formula & symmetry & functional & formation energy from the elements [eV per atom] & lab value \\
\hline
LiAlO2 & R-3m & SOGGA & -2.52 & LiAlO2 (P41212): formation enthalpy = -1190 kJ/mol, or -3.08 eV/atom (298 K, Kubaschewski's thermochemical tables) \\